Calculations on ordered ScSi1.5Ge0.5 in R-3m, rhombohedral (keeping the Sc2Al3Ge lattice) with HISS yield a computed band gap of 0.0 eV.

Calculations on 3R-WS2 in R3m, rhombohedral with HSE06+D3 yield a computed band gap of 1.7 eV. Experiment gives it an optical gap of 2.07 eV (3R).

Calculations on Sb2S2Se in R-3m (-2.25% biaxial strain in the (0001) plane, other dimensions held) with optB86b-vdW yield a computed band gap of 0.3 eV. When Sb2S2Se (alloy, Pnma) is measured, the band gap is 1.42 eV (film, optical transmission).

Calculations on Hf2NbMo3 in R-3m, rhombohedral with HSE06 yield a computed band gap of 0.0 eV.

With GW (G₀W₀@PBEsol), we obtain for Ba2AlTaO6 in Fm-3m, cubic (under 5 GPa pressure) a computed band gap of 5.3 eV.

With HSE06, we obtain for Li2CdI4 in C2/m, monoclinic a computed band gap of 3.3 eV.

With HSEsol, we obtain for Co2GaGe in Fm-3m, cubic a computed band gap of 0.0 eV.

Calculations on Ti2NiAu in P4mm with SCAN yield a computed band gap of 0.0 eV.

With HSE06, we obtain for Pb2TaO4 in I4/mmm, tetragonal (under 2 GPa pressure) a computed band gap of 0.0 eV.

With PBEsol, we obtain for Rb2AuI in Cmcm, orthorhombic a computed band gap of 0.2 eV.

Calculations on ordered HgS0.25Se0.5Te0.25 in P-4m2, tetragonal (keeping the Cd4SSe2Te lattice) with WC yield a computed band gap of 0.0 eV.

With PBEsol, we obtain for Ti3Mo5 in P4mm, tetragonal a computed band gap of 0.0 eV.

Calculations on TaPt2SSe5 in P3m1, trigonal (under 2 GPa pressure) with HSE06+D3(BJ) yield a computed band gap of 0.0 eV.

Calculations on eta-Hf3N2 with HSE06 yield a computed band gap of 0.0 eV.

Calculations on Mg2ScWS3O3 in P1, triclinic with HSE06 yield a computed band gap of 0.0 eV.

With HSE12s, we obtain for C2HgN2S2 in P21/c a computed band gap of 3.6 eV.